Calculated properties

DFT (PBEsol) gives GaAlS3 [C2/m] a volume of 19 Å³ per atom.
WC gives the (110) surface of Pb2SSe [P4/mmm] (12.0 Å film) an electron affinity (EA) of 3.5 eV.
r2SCAN meta-GGA predicts that the (10-10) surface of KBiS2 [R-3m] (3.6 Å film) has a mean distance to the closest neighbouring atom of 2.695 angstrom, a z$_{max}$ − z$_{min}$ of the slab's atomic positions of 5.683 angstrom and a minimum nearest-neighbour distance of 2.402 angstrom.
r2SCAN meta-GGA gives alpha-quartz SiO$_{2}$ a calculated E$_{g}$ (direct) of 6.606 eV. In experiments on SiO2 (P42/mnm), the optical gap is 8.75 eV (single crystal, 290 K, optical absorption threshold).
PET-MAD-S 1.6 (machine-learned potential) gives Ag$_{9}$GaSn$_{2}$ [#164] a volume of 18 Å³ per atom.
revPBE predicts that a sheet of TaSe2 has an E$_{vac}$ − E$_{F}$ of 5.3 eV.
r2SCANh predicts that HfSnO$_{4}$ [#115] has a calculated widest gap in the density of states around E$_{F}$ of 3.309 eV and a calculated gap between the highest occupied and lowest unoccupied levels of 3.309 eV.
DFT (PBE) gives Nb substituting for Ta (Nb$_\text{Ta}$) in Ba$_{2}$TaSnO$_{6}$ [#123] (1 in 4) a substitutional energy of 0.3 eV.
rSCAN predicts that ordered PdGe$_{0.5}$Si$_{0.5}$ [#31] has an electronic DOS in a window of about ±0.4 eV centered on the Fermi energy of 0.256 states/eV per atom.
PET-OMat-S (machine-learned potential) predicts that an ultrathin sheet of AlN has a mean in-plane stiffness (2D Young's modulus) of 106.2 N/m.
vdW-DF2 predicts that the Sc$_{2}$AlN$_{3}$ (001) surface [#71] (4.6 Å film) has an E$_{vac}$ − E$_{F}$ of 3.2 eV.
DFT (PBE) gives the InGaMgO$_{4}$ (11$\bar{2}$0) surface [#160] (6.7 Å film) an electron affinity (EA) of 4.3 eV.